First-principles data

Crystal  Symmetry  Case  experimental value  Functional  Remark  Result
Hg2Cs  Imma, orthorhombic  spin-unpolarized  -  r2SCAN meta-GGA  -  formation energy per atom -0.3 eV atom⁻¹
KSmO2  R-3m  -  -  r2SCAN meta-GGA  -  lattice contribution to the thermal conductivity along a at 300 K (Boltzmann transport, r2SCAN functional) 9.30 W/mK; lattice contribution to the thermal conductivity along b at 300 K (Boltzmann transport, r2SCAN meta-GGA) 9.30 W/mK; phonon thermal conductivity along the c axis at 300 K from r2SCAN Boltzmann transport calculations 3.49 W/mK; cutoff MFP giving half of the total lattice thermal conductivity at 300 K by the BTE with the r2SCAN meta-GGA 27.5 nm; lattice contribution to the thermal conductivity at 300 K (directional average, single isotope per element, r2SCAN + BTE) 7.53 W/mK; r2SCAN BTE 4ph share of heat-carrying phonon scattering at T = 300 K 9.0 %
In7Ca  Fm-3m, cubic  -  -  r2SCAN, harmonic  -  maximum phonon frequency (r2SCAN) 183 cm⁻¹; DFT (r2SCAN) frequency of the lowest-lying period-doubling lattice mode (imaginary taken as negative) 22 cm⁻¹; r2SCAN ratio of the top to the bottom of the first phonon gap (1 if gapless) 1.58; r2SCAN harmonic volumetric specific heat at 298 K 1.56 MJ/(m³·K)
SrMn2O9P2  C2, monoclinic  -  -  r2SCAN+U  -  mass per unit volume 3.81 g/cc; decomposition energy ΔEd (compound minus competing phases) 47 meV atom⁻¹
Ti4SiN3  P6_3/mmc, hexagonal  -  -  anisotropic Eliashberg theory in r2SCAN  -  r2SCAN superconducting critical temperature from the anisotropic Eliashberg equations 7.1 K
Ti2ZrN4  Cmcm, orthorhombic  -  -  r2SCAN meta-GGA  -  atomic volume 10 Å^3/atom
nisbite (NiSb2)  -  (1 0 1) slab  -  RPBE  -  ΔE_ads(CO) at the RPBE level -0.52 eV
CaMnSnO4  Pnma  -  -  r2SCAN+U  -  bulk modulus 96 GPa
Sc3Al5O12  Ia-3d  temperature: 300  -  Boltzmann equation in PET-MAD, on a structure that the potential relaxed and DFT didn't  -  mean LTC at 300 K (phonon Boltzmann equation, machine-learned force field) 6.15 W/mK; lattice thermal conductivity (LTC) along the highest-LTC direction, MLFF-based BTE, 300 K 6.15 W/mK; lattice thermal conductivity along the least conductive direction at 300 K (BTE, machine-learned potential) 6.15 W/mK; κL anisotropy (max/min) at 300 K from the phonon BTE with an ML potential 1.00; mean lattice contribution to the thermal conductivity at 300 K with all elements monoisotopic (Boltzmann equation, machine-learnt potential) 6.15 W/mK; average phonon linewidth-to-frequency ratio at 300 K from the Boltzmann transport equation with a machine-learned interatomic potential 2.11 %
Ga2MgGeN4  I-42m, tetragonal  -  -  r2SCAN meta-GGA  -  lattice contribution to the thermal conductivity along a at 300 K (Boltzmann transport, r2SCAN functional) 89.19 W/mK; lattice contribution to the thermal conductivity along b at 300 K (Boltzmann transport, r2SCAN meta-GGA) 89.19 W/mK; phonon thermal conductivity along the c axis at 300 K from r2SCAN Boltzmann transport calculations 89.60 W/mK; cutoff MFP giving half of the total lattice thermal conductivity at 300 K by the BTE with the r2SCAN meta-GGA 316.2 nm; lattice contribution to the thermal conductivity at 300 K (directional average, single isotope per element, r2SCAN + BTE) 97.18 W/mK; r2SCAN BTE 4ph share of heat-carrying phonon scattering at T = 300 K 2.2 %
Bi2RhCa  P4/nmm, tetragonal  -  -  r2SCAN meta-GGA  -  atomic volume 26 Å^3/atom
ZnSc4  C2/m, monoclinic  wavelength: 633, thickness: 10  -  r2SCAN, for the best-conducting or the mean polarisation  above a zero of ε1 at 0.13 eV that is too damped to count  energy of the lowest-lying plasmon mode for the most conducting or the mean polarization 13.17 eV
zabuyelite (Li2CO3)  C2/c, monoclinic  -  optical gap 7.5 eV (roughly, between 7.1 and 7.6 eV by the onset's assumed shape, at 295 K, by reflection electron energy loss spectroscopy)  HSE06 hybrid DFT  -  theoretical direct gap Eg^dir 7.23 eV
CaCu2O2  I41/amd  -  -  HSE06 hybrid DFT  -  theoretical direct gap Eg^dir 2.75 eV
Cu2HgSnTeS3  Cm  -  -  HSE06 hybrid DFT  -  theoretical band gap 0.6 eV
MnPrCsTe3  Cmcm, orthorhombic  -  -  r2SCAN+rVV10  without scattering by spins  lattice contribution to the thermal conductivity along a at 300 K (Boltzmann transport, r2SCAN functional) 1.57 W/mK; lattice contribution to the thermal conductivity along b at 300 K (Boltzmann transport, r2SCAN meta-GGA) 0.42 W/mK; phonon thermal conductivity along the c axis at 300 K from r2SCAN Boltzmann transport calculations 1.03 W/mK; lattice contribution to the thermal conductivity at 300 K (directional average, single isotope per element, r2SCAN + BTE) 1.01 W/mK; κL along the highest-κ direction at 300 K (r2SCAN, BTE) 1.57 W/mK
Sr5Ge3  I4/mcm  -  -  r2SCAN meta-GGA  only rough, in a semimetal  middle principal plasma frequency normalised by the highest 1
Sb4Se3  R-3m, rhombohedral  -  -  Meep, on r2SCAN+rVV10  -  WGP ER (λ = 248 nm) 18.9 dB; WGP transmission T (λ = 248 nm) 49 %
V5S8(1 1 -1)  C2/m, monoclinic  -  -  r2SCAN meta-GGA  -  valence band maximum below the vacuum level 5.5 eV
Pr3GaSe2  Immm  -  -  r2SCAN meta-GGA  4f levels left out  theoretical band gap 0.0 eV
CsSb2S4  P-1, triclinic  -  -  ensemble Monte Carlo (on r2SCAN's valleys corrected by HSE06)  -  electron velocity roll-off from the peak field Ep to 2E_p 19 %; peak electron drift velocity 0.83 10⁷ cm/s; field strength at which the electron drift velocity rises to 90% of its maximum 270 kV/cm; Monte Carlo electron mobility along the field 38 cm2/V·s; average carrier energy for electrons under a 20 kV/cm applied field 0.041 eV; average electron transit velocity for the first 50 nm traveled in a 20 kV/cm field 0.07 10⁷ cm/s
Ga2Cu3Li3  R3m, rhombohedral  -  -  r2SCAN meta-GGA  -  magnetic moment 0.0 μ_B/atom
rock-salt YSe  Fm-3m, cubic  -  -  linear response in r2SCAN  -  EPC constant λ calculated with r2SCAN 0.96
HfTaC  Pnma  (011) surface  -  r2SCAN meta-GGA  -  vacuum work function 3.5 eV
BiPd4Mg3  R-3m, rhombohedral  -  -  r2SCAN+rVV10  -  formation energy per atom -0.6 eV atom⁻¹
ordered TiGe0.25Si0.75  P2_1/m, monoclinic  -  -  r2SCAN, at 300 K with vibrations  -  mean atomic volume at T = 300 K (r²SCAN, lattice vibrations included) 15.19 Å^3/atom
KCaCO3F  P-6m2, hexagonal  -  -  r2SCAN meta-GGA  -  formation energy per atom -2.6 eV atom⁻¹
Ti2VMo2  I4/mmm  -  -  r2SCAN meta-GGA  -  atomic volume 16 Å^3/atom
thortveitite-type Sc2Ge2O7  C2/m, monoclinic  -  -  r2SCAN+rVV10  -  mass per unit volume 4.24 g/cc; decomposition energy ΔEd (compound minus competing phases) 37 meV atom⁻¹; cohesive energy of the solid 6.13 eV atom⁻¹
CuBC4N4  P-43m, cubic  -  -  r2SCAN meta-GGA  -  ε∞ (r2SCAN) 3.12
Bi2GeS4  R-3m, rhombohedral  -  -  rev-vdW-DF2  -  formation energy per atom -0.4 eV atom⁻¹
Cr2F5  C2/c, monoclinic  -  -  r2SCAN+U+rVV10  -  shear elastic modulus 34 GPa; E-modulus 84 GPa